Calculated properties

As measured, bulk In2O3 (corundum (α), R-3c) has an optical gap of 3.7 eV.
Task: estimate the HSE06@PBE result for a (0001) slab of corundum-type diindium trioxide (12.1 Å thick film).
Answer: computed Eg 2.68 eV

Task: estimate the HSE06 result for a (11-20) slab of ordered MgS0.25Se0.75 [R3m, No. 160] (6.2 Å thick film).
Answer: computed Eg^dir 3.750 eV

Task: estimate the SCAN result for a (111) slab of antifluorite dilithium selenide (13.7 Å thick film).
Answer: surface energy γ 0.35 J/m^2

Task: estimate the PET-OMat-S (machine-learned potential) result for ordered GaP0.5As0.5 [P-4m2, No. 115].
Answer: formation energy from the elements -0.37 eV per atom

Q: What does LDA give for a (001) slab of TiGeSi [C2/c, No. 15] (10.9 Å thick film) (remark: doubtful: it includes the strain energy of another functional's geometry)?
A: The surface energy γ is 2.07 J/m^2.

Experiment gives InAs (F-43m) a volume of 27.79 Å³/atom (diffraction).
Q: What does PBEsol give for InAs (indium monoarsenide)?
A: The V/N is 28.3 Å³ per atom.

Q: What does MACE-MPA-0 (machine-learned potential) give for a neutral Zn monovacancy (V_Zn) (site 1 of 2) in HgZn2S3 [P6_3mc, No. 186] (36-atom cell, chemical potentials of the pure elements)?
A: The formation energy is 3.38 eV.

Q: What does WC give for a (001) slab of ZrNi4As2 [P4_2/mnm, No. 136] (3.7 Å thick film) (remark: doubtful: it includes the strain energy of another functional's geometry)?
A: The surface energy γ is 1.83 J/m^2.

Q: What does LDA give for an Al-for-Si substitution (Al_Si) (next to 2 Co and 2 Ni) in Co3Ni2Si10 [C2/m, No. 12] (Al doping level: 3.33%)?
A: The N(E) within ~0.4 eV of EF is 0.246 states/eV per atom.

Q: What does LDA give for a freestanding sheet of ordered Sb2Se1.5Te1.5 [Pm, No. 6] (1 layer thick) (remark: doubtful)?
A: The IP is 5.13 eV.

Task: estimate the PET-OMat-S (machine-learned potential) result for Pd2GeSi [Pmn21].
Answer: bulk modulus K 134 GPa

Task: estimate the PBEsol result for a Sr-for-Ca substitution (Sr_Ca) in CaCuO2 [P4/mmm, No. 123] (sublattice concentration 1/8).
Answer: N(E) within ~0.4 eV of EF 0.181 states/eV per atom